Calculations on the Ti-Ni compound TiNi5 (No. 216) with MACE-MPA-0 (machine-learned potential) yield a polycrystalline longitudinal sound velocity of 6.240 km/s, a polycrystalline transverse sound velocity of 3.318 km/s and a Debye temperature from elastic wave velocities of 483.9 K.
With DFT (LDA), we obtain for the Mg-Pb compound Mg2Pb (No. 225) a polycrystalline longitudinal sound velocity of 3.714 km/s, a polycrystalline transverse sound velocity of 2.142 km/s and a Debye temperature from elastic wave velocities of 240.1 K. Experiment gives it a Debye temperature of 274 K.
With DFT (PBE), we obtain for diamond cubic Si (Fd-3m) a polycrystalline longitudinal sound velocity of 8.686 km/s, a polycrystalline transverse sound velocity of 5.228 km/s and a Debye temperature from elastic wave velocities of 628.7 K. When it is measured, the longitudinal speed of sound is 9.05 km/s, the transverse speed of sound is 5.3 km/s (cubic) and the Debye temperature is 645 K (cubic, single crystal).
With DFT (LDA), we obtain for the cesium bismuth oxide CsBiO3 (No. 221) a polycrystalline longitudinal sound velocity of 4.776 km/s, a polycrystalline transverse sound velocity of 2.887 km/s and a Debye temperature from elastic wave velocities of 374.9 K.
With PBE+D3(BJ), we obtain for the indium telluride InTe (No. 194) a polycrystalline longitudinal sound velocity of 3.321 km/s, a polycrystalline transverse sound velocity of 1.816 km/s and a Debye temperature from elastic wave velocities of 194.3 K. Experimentally, InTe (I4/mcm) has a Debye temperature of 169 K (single crystal, calorimetric, T^3 term of the specific heat).
Calculations on GaAlAsSb (No. 24) with DFT (PBEsol) yield a polycrystalline longitudinal sound velocity of 4.758 km/s, a polycrystalline transverse sound velocity of 2.707 km/s and a Debye temperature from elastic wave velocities of 303.5 K.
With MACE-MPA-0 (machine-learned potential), we obtain for trigonal Te (remark: doubtful: it relaxed to a cell whose proportions differ from the given one's by over 8%) a polycrystalline longitudinal sound velocity of 2.914 km/s, a polycrystalline transverse sound velocity of 1.242 km/s and a Debye temperature from elastic wave velocities of 130.8 K. As measured, it has a longitudinal speed of sound of 2610 m/s, a transverse speed of sound of 1.41 km/s (polycrystal, 98% dense, ultrasonic pulse-echo) and a Debye temperature of 153 K (low temperature limit).
With PET-OMat-S (machine-learned potential), we obtain for VPtSi (F-43m) (on the lattice of VRuSi) a polycrystalline longitudinal sound velocity of 5.003 km/s, a polycrystalline transverse sound velocity of 1.855 km/s and a Debye temperature from elastic wave velocities of 251.4 K.
Calculations on rock salt SnS with DFT (PBE) yield a polycrystalline longitudinal sound velocity of 4.341 km/s, a polycrystalline transverse sound velocity of 2.471 km/s and a Debye temperature from elastic wave velocities of 279.6 K. As measured, SnS (Pnma) has a longitudinal speed of sound of 3715 m/s (ultrasonic pulse echo), a transverse speed of sound of 1.701 km/s (ultrasonic pulse echo) and a Debye temperature of 198 K (from elastic constants, ultrasonic pulse echo).
Calculations on the titanium palladium silicide TiPdSi (No. 216) with PET-OMat-S (machine-learned potential) yield a polycrystalline longitudinal sound velocity of 6.252 km/s, a polycrystalline transverse sound velocity of 3.192 km/s and a Debye temperature from elastic wave velocities of 415.1 K.
With DFT (LDA), we obtain for GaAl2AsSb2 (No. 44) a polycrystalline longitudinal sound velocity of 4.812 km/s, a polycrystalline transverse sound velocity of 2.758 km/s and a Debye temperature from elastic wave velocities of 307.4 K.
With PET-OMat-S (machine-learned potential), we obtain for rock salt ScS a polycrystalline longitudinal sound velocity of 6.471 km/s, a polycrystalline transverse sound velocity of 3.329 km/s and a Debye temperature from elastic wave velocities of 425.1 K.
Calculations on the K-Sn compound KSn2 (No. 227) with SevenNet-0 (machine-learned potential) yield a polycrystalline longitudinal sound velocity of 3.112 km/s, a polycrystalline transverse sound velocity of 1.526 km/s and a Debye temperature from elastic wave velocities of 159.7 K.
Calculations on Heusler Ru2TiSn (Fm-3m) with MACE-MPA-0 (machine-learned potential) yield a polycrystalline longitudinal sound velocity of 6.267 km/s, a polycrystalline transverse sound velocity of 3.444 km/s and a Debye temperature from elastic wave velocities of 460.7 K.
With SevenNet-l3i5 (machine-learned potential), we obtain for FeSi-type RuSi (No. 198) a polycrystalline longitudinal sound velocity of 5.027 km/s, a polycrystalline transverse sound velocity of 2.687 km/s and a Debye temperature from elastic wave velocities of 376.2 K.
Calculations on zinc blende HgTe with WC (remark: doubtful) yield a polycrystalline longitudinal sound velocity of 2.756 km/s, a polycrystalline transverse sound velocity of 1.307 km/s and a Debye temperature from elastic wave velocities of 134.3 K. In experiments on it, the longitudinal speed of sound is 2.76 km/s (298 K) and the Debye temperature is 143 K (zincblende, T → 0 limit, from elastic constants, ultrasonic pulse superposition).